With LDA, we obtain for tetragonal TaSiAs (P4/nmm, no. 129) (biaxially strained by +1% in the (001) plane) a density of states within about 0.2 eV of the Fermi energy of 0.259 states/eV per atom, a total energy per atom referenced to zero strain of 3.446 meV/atom and an average in-plane stress (tensile positive) of 3.576 GPa. With GGA-PBE, we obtain for a sheet of BiCl3 (+1.2% biaxial strain in its plane) an electron affinity χ of 4.05 eV. Experimentally, Cu (Fm-3m) has a volume of 11.50 Å³/atom (diffraction). Calculations on Cu with GGA-PBEsol yield a mean atomic volume of 11.4 Å^3/atom. Calculations on trigonal Cd3Zn3S5Se (P3m1, no. 156) (+3% [11-20] uniaxial strain, lateral dimensions fixed) with LDA yield a m_e* of 0.11 m_0. Calculations on orthorhombic Hf2SiGeO8 (Imm2, no. 44) with GGA-PBEsol yield a formation energy of -2.82 eV/atom. Calculations on TaMo5N6 (Cm) with GGA-PBE yield a mean atomic volume of 10.3 Å^3/atom. Calculations on monoclinic TaVS5 (Pm, no. 6) with GGA-PBE yield a net magnetic moment μ of 0.03 μB/atom. With r²SCAN, we obtain for marcasite-type OsP2 (Pnnm, no. 58) a K_0 of 225 GPa. Calculations on orthorhombic Pb3Sn3STe5 (Pmmm, no. 47) with SevenNet-0 (machine-learned potential) yield a formation energy of -0.37 eV/atom. Calculations on tetragonal LaLuAl2O6 (I-42m, no. 121) with optB86b-vdW yield a calculated band-gap energy of 3.91 eV. With PBE+U, we obtain for hexagonal TiO2 (P6222, no. 180) a structural energy difference relative to the P3121 form of -0.01 meV/atom. With EAM (force field), we obtain for rhombohedral CoNiCu2 (R-3m, no. 166) (remark: without LO-TO splitting) a highest optical phonon frequency at Γ of 303 cm⁻¹.